We ran BEEF-vdW on La8Ir5Ni in I-4, no. 82 and found that its DOS within ~0.4 eV of EF is 0.569 states/eV per atom.
When the (10-10) surface of ReB2-type RuB2 in P63/mmc (5.0 Å film) is calculated with PBEsol+DMFT, the calculated Eg is 0.00 eV. Experiment gives bulk RuB2 (Pmmn) a band gap of 0 eV (a metal, no gap).
When a neutral missing Zn atom (V_{Zn}) in ordered Cs2Cd0.5Zn0.5Pb in C2/m, no. 12 (vs. pure elements, 32 atoms/cell) is calculated with r²SCAN+rVV10, the defect formation enthalpy ΔHf is 0.78 eV.
When a neutral In-on-Te antisite defect (In_{Te}) (site 1 of 3) in ordered In0.6Ga0.4Te in C2/m, no. 12 (30-site supercell) is calculated with r²SCAN, the DOS within ~0.4 eV of EF is 0.336 states/eV per atom.